First-principles data

Q: What does GFN1-xTB (tight binding) give for cubic boron arsenide (ε_biax = -1.6% in the (111) plane)?
A: The volume is 12.7 Å³ per atom.
As measured, unstrained BAs (F-43m) has a volume of 13.63 Å³/atom (diffraction).

Task: estimate the LDA result for YAg (Pm-3m).
Answer: volume 22.2 Å³ per atom
Experiment gives it a volume of 23.70 Å³/atom (diffraction).

Task: estimate the PET-OMAD-S (machine-learned potential) result for cubic lithium antimonide (at a pressure of 3 GPa).
Answer: volume 15.8 Å³ per atom
Experimentally, Li3Sb (Fm-3m) at ambient pressure has a volume of 17.75 Å³/atom (diffraction).

Q: What does PBEsol give for Y3MgTl2 intermetallic (P-3m1)?
A: The volume is 25.9 Å³ per atom.

Q: What does PBE give for δ-Al3Ni2 (P-3m1) (at 4 GPa)?
A: The volume is 13.5 Å³ per atom.

Task: estimate the PBEsol result for InVNAs (P3m1) (remark: doubtful).
Answer: volume 16.7 Å³ per atom

Q: What does LDA give for TaTiRh6 intermetallic (Fm-3m)?
A: The volume is 13.7 Å³ per atom.

Q: What does LDA give for C15 HfZn2?
A: The volume is 14.9 Å³ per atom.
In experiments on it, the volume is 16.34 Å³/atom (diffraction).